Calculated properties

Within PBE, orthorhombic MnCoPd2 in Pmmm is found to have a lowest optical phonon at the zone centre (negative if imaginary) of 95.61 cm⁻¹.
Within PBEsol, the (100) surface plane of orthorhombic LiGaS2 in Pmn21 (t_film = 13.3 Å) is found to have a surface energy of 0.4 J/m2.
A sheet of Al2PBr was studied in rev-vdW-DF2, where its ionization energy equals 5.1 eV.
Within PBE+D3(BJ), monoclinic GaAl3As3Sb in Cm (remark: doubtful: it includes the strain energy of another functional's geometry) is found to have an energy of formation of -0.3 eV/atom.
The (010) surface plane of orthorhombic LiC in Immm (t_film = 12.0 Å) was studied in HSE06, where its calculated band gap equals 4.0 eV.
A sheet of 3R-MoSe2 in R3m (3 layers) was studied in r2SCAN, where its calculated band gap equals 1.0 eV. Experiment gives MoSe2 (R3m) an optical gap of 1.54 eV (nanostructure, 1 layer, photoluminescence).
Within r²SCAN+D3(BJ)-ATM, N_S (site 4 of 6) in trigonal TaWMoS6 in P3m1 (site fraction 1/24) is found to have a density of states within about 0.4 eV of the Fermi level of 0.258 states/eV per atom.
Na2PtH4 in I4/mmm was studied in PBEsol, where its volume equals 13 Å³/atom. As measured, it has a volume of 13.49 Å³/atom (diffraction).